Co$_{2}$Mn$_{3}$Ni$_{2}$Pt in No. 42, under biaxial strain of -1.2% in the (001) plane
functional: GGA-PBEsol
remark: doubtful
theoretical band gap: 0.0 eV

ordered Hf$_{0.5}$Zr$_{0.5}$SnS$_{4}$ in No. 12, under biaxial strain of +1.2% in the (001) plane
functional: HSE06@PBE
theoretical band gap: 1.1 eV

Ag$_{2}$GeS$_{3}$ in No. 36, under biaxial strain of +0.8% in the (100) plane
functional: GW (G0W0@r2SCAN)
theoretical band gap: 1.6 eV
observed: unstrained Ag2GeS3 (Cmc21): band gap 1.98 eV (optical absorption edge)

Br$_{4}$HgPbTl$_{2}$ in No. 12
functional: WC
theoretical band gap: 1.7 eV

CoNi$_{4}$Pt$_{3}$ in No. 12
functional: HSE
theoretical band gap: 0.0 eV

La3SnN2 in I4/mmm, on the lattice of La3SnO2
functional: HSE
theoretical band gap: 0.0 eV

Al$_{8}$CoCu$_{3}$ in No. 21
functional: GGA-PBEsol
theoretical band gap: 0.0 eV

Ca$_{2}$Ga$_{2}$O$_{5}$ in No. 46, uniaxially strained by +1.2% along [010]
functional: HSE
theoretical band gap: 3.9 eV

CoFeTiV in No. 216, under biaxial strain of -0.8% in the (001) plane
functional: r²SCAN
theoretical band gap: 0.0 eV

Pt$_{3}$Rh in No. 221
functional: HISS
theoretical band gap: 0.0 eV

stannite Cu$_{2}$HgSiTe$_{4}$, uniaxially strained by -2% along [100]
functional: r2SCAN50
theoretical band gap: 3.0 eV

O$_{4}$PtSe in No. 63, at the lattice parameters of NiSeO$_{4}$
functional: GGA-PBEsol
theoretical band gap: 0.6 eV

CaCu in P63/mmc
functional: HSE
theoretical band gap: 0.0 eV

Ba2LaCoO6 in Fm-3m, +1% biaxial strain in the (001) plane
functional: vdW-DF2
theoretical band gap: 0.0 eV

HfTi3O8 in Immm, -0.8% uniaxial strain along [100]
functional: r2SCAN+D3(BJ)-ATM
theoretical band gap: 2.4 eV

Se$_{4}$Zr$_{5}$ in No. 87
functional: HISS
theoretical band gap: 0.0 eV

stibnite S$_{3}$Sb$_{2}$
functional: DFT-LDA
theoretical band gap: 1.2 eV
observed: band gap 1.7 eV (0 K)

PbZr in No. 141
functional: LDA (VWN)
theoretical band gap: 0.0 eV

RhSnTe in No. 14
functional: r2SCANh
theoretical band gap: 0.6 eV

Ag$_{2}$CdSe$_{3}$SnTe in No. 38
functional: r²SCAN
theoretical band gap: 0.0 eV

OSeSn in No. 144, under biaxial strain of +1% in the (0001) plane
functional: r²SCAN
theoretical band gap: 1.5 eV

Al$_{2}$As$_{3}$Ga$_{4}$Sb$_{3}$ in No. 156, under biaxial strain of -3% in the (0001) plane
functional: PBEsol+D3(BJ)
theoretical band gap: 0.0 eV

RuAl2 in Fm-3m, on the lattice of PtAl2
functional: DFT-LDA
theoretical band gap: 0.0 eV
observed: unstrained RuAl2 (Fddd): band gap 0.3 eV (polycrystal, 95% dense, Arrhenius fit of resistivity above 500 K)

Mo$_{3}$Rh in No. 223
functional: HSE03
theoretical band gap: 0.0 eV

MnNi$_{2}$ in No. 12, uniaxially strained by +2.25% along [010]
functional: PBEsol+DMFT
theoretical band gap: 0.0 eV

CaO$_{4}$Ru in No. 141, under biaxial strain of -3% in the (001) plane
functional: HSE
theoretical band gap: 2.4 eV

Ba$_{2}$LaO$_{6}$Ta in No. 148, uniaxially strained by +1.5% along [1-100]
functional: WC
remark: doubtful: the cells may differ in a second way, such as a distortion that only some of them made, so their differences needn't come from the stated change
theoretical band gap: 3.6 eV

F$_{7}$GaRbSc in No. 38, uniaxially strained by +1.2% along [001]
functional: WC
theoretical band gap: 4.6 eV

AuCl$_{3}$ in No. 14, under biaxial strain of +2.25% in the (001) plane
functional: evGW0@r2SCAN
theoretical band gap: 3.6 eV

VRe7 in P4/mmm
functional: vdW-DF-cx
theoretical band gap: 0.0 eV

C$_{3}$Cr$_{2}$Ta$_{2}$ in No. 12
functional: GGA-PBEsol
theoretical band gap: 0.0 eV

CTe$_{2}$ in No. 60, P = 0.5 GPa
functional: rVV10
theoretical band gap: 0.4 eV